Calculated properties

When the (10-10) surface of Sc6ZnBi2 (P-62m) (6.7 Å film) is calculated with HSE06, the WF is 3.33 eV. We ran HSE12 on Te substituting for Se (site 6 of 6) in SnPSe3 (Pc) (4.17% Te) (remark: doubtful: the cells may differ in a second way, such as a distortion that only some of them made, so their differences needn't come from the stated change) and found that its calculated width of the largest electronic gap close to EF is 2.073 eV and its calculated HOMO-LUMO gap is 2.073 eV. Measurements on undoped SnPSe3 (Pc) find a band gap of 2.0 eV (77 K).